First-principles data

[PBE+D3(BJ)] rock-salt SnP [Fm-3m, cubic], uniaxial strain ε = +4.5% along [001]: cell volume per atom = 22.1 Å3/atom
[DFT-PBE] Ga1 In1 O3 [R-3, rhombohedral], biaxial ε_∥ = +2.4%, (0001) plane: cell volume per atom = 12.0 Å3/atom; vs experiment: unstrained Ga1 In1 O3 (P63/mmc): volume 11.42 Å³/atom (diffraction)